crystal	space group	case	theory	V/N [Å³ per atom]	measured
AgNaO	No. 123	P = 2.5 GPa	PET-OMAD-S (machine-learned potential)	14.7	AgNaO (I-4m2) at ambient pressure: volume 17.37 Å³/atom (diffraction)